According to HSE06 hybrid DFT, Cd2As2O7 (P-1, No. 2) has an onset of the high-absorption region (α ≥ 10/μm) of 5.301 eV, a spectral reflectance at 589 nm of 8.073 %, an optical constant n at 589 nm of 1.794, an extinction coefficient at 589 nm of 0.000, an optical constant n at 193 nm of 2.096 and an extinction coefficient at 193 nm of 0.397. According to HSE06 hybrid DFT, Sb2S3 (R-3c, No. 167) has an onset of the high-absorption region (α ≥ 10/μm) of 2.591 eV, a spectral reflectance at 589 nm of 27.17 %, an optical constant n at 589 nm of 3.178, an extinction coefficient at 589 nm of 0.009, an optical constant n at 193 nm of 1.651 and an extinction coefficient at 193 nm of 2.175. Experiment gives Sb2S3 (amorphous) a refractive index of 2.943 (at 800 nm, ellipsometry). At the r2SCAN+rVV10 level, HfPtS3Te (P3m1, No. 156) shows an onset of the high-absorption region (α ≥ 10/μm) of 1.448 eV, a spectral reflectance at 589 nm of 37.97 %, an optical constant n at 589 nm of 3.558, an extinction coefficient at 589 nm of 1.472, an optical constant n at 193 nm of 2.295 and an extinction coefficient at 193 nm of 2.054. According to r2SCAN meta-GGA, ThTlAuSe3 (Cmcm, No. 63) has an onset of the high-absorption region (α ≥ 10/μm) of 2.459 eV, a spectral reflectance at 589 nm of 31.75 %, an optical constant n at 589 nm of 3.575, an extinction coefficient at 589 nm of 0.147, an optical constant n at 193 nm of 1.877 and an extinction coefficient at 193 nm of 1.661. According to r2SCAN meta-GGA, PbZn7S7Se (P3m1, No. 156) has an onset of the high-absorption region (α ≥ 10/μm) of 2.677 eV, a spectral reflectance at 589 nm of 22.54 %, an optical constant n at 589 nm of 2.806, an extinction coefficient at 589 nm of 0.068, an optical constant n at 193 nm of 2.595 and an extinction coefficient at 193 nm of 2.012. According to rev-vdW-DF2, TiRuFeGe (F-43m) has an onset of the high-absorption region (α ≥ 10/μm) of 0.936 eV, a spectral reflectance at 589 nm of 58.53 %, an optical constant n at 589 nm of 5.841, an extinction coefficient at 589 nm of 3.088, an optical constant n at 193 nm of 1.699 and an extinction coefficient at 193 nm of 2.406. At the SCAN level, Pb4CdSeTe4 (I4/mmm, No. 139) shows an onset of the high-absorption region (α ≥ 10/μm) of 1.307 eV, a spectral reflectance at 589 nm of 63.36 %, an optical constant n at 589 nm of 5.382, an extinction coefficient at 589 nm of 4.245, an optical constant n at 193 nm of 1.237 and an extinction coefficient at 193 nm of 1.252. According to DD-r2SCANH, LuMoN3 (Ama2) has an onset of the high-absorption region (α ≥ 10/μm) of 2.754 eV, a spectral reflectance at 589 nm of 25.89 %, an optical constant n at 589 nm of 3.071, an extinction coefficient at 589 nm of 0.000, an optical constant n at 193 nm of 2.558 and an extinction coefficient at 193 nm of 1.750. At the r2SCAN meta-GGA level, BaPb2Te3 (P-3m1, No. 164) (-1% biaxial strain in the (0001) plane) shows an onset of the high-absorption region (α ≥ 10/μm) of 2.196 eV, a spectral reflectance at 589 nm of 43.36 %, an optical constant n at 589 nm of 4.843, an extinction coefficient at 589 nm of 0.240, an optical constant n at 193 nm of 1.129 and an extinction coefficient at 193 nm of 1.147. According to HSE06 hybrid DFT, Ca4Al2Ge2AsP (Pm, No. 6) has an onset of the high-absorption region (α ≥ 10/μm) of 1.960 eV, a spectral reflectance at 589 nm of 38.98 %, an optical constant n at 589 nm of 4.188, an optical constant n at 193 nm of 1.237 and an extinction coefficient at 193 nm of 2.148. According to HSE06 hybrid DFT, Cu2CdSiTe4 (Fmm2, No. 42) has an onset of the high-absorption region (α ≥ 10/μm) of 2.256 eV, a spectral reflectance at 589 nm of 29.69 %, an optical constant n at 589 nm of 3.362, an extinction coefficient at 589 nm of 0.316, an optical constant n at 193 nm of 1.967 and an extinction coefficient at 193 nm of 1.981. According to DFT (PBEsol), gamma-Ge3N4 (Fd-3m) (-2.4% biaxial strain in the (110) plane) has an onset of the high-absorption region (α ≥ 10/μm) of 4.044 eV, a spectral reflectance at 589 nm of 21.24 %, an optical constant n at 589 nm of 2.710, an extinction coefficient at 589 nm of 0.005, an optical constant n at 193 nm of 3.335 and an extinction coefficient at 193 nm of 1.204. Experiment gives unstrained Ge3N4 (Fd-3m) a refractive index of 2.4 (Brillouin scattering combined with laser ultrasonics).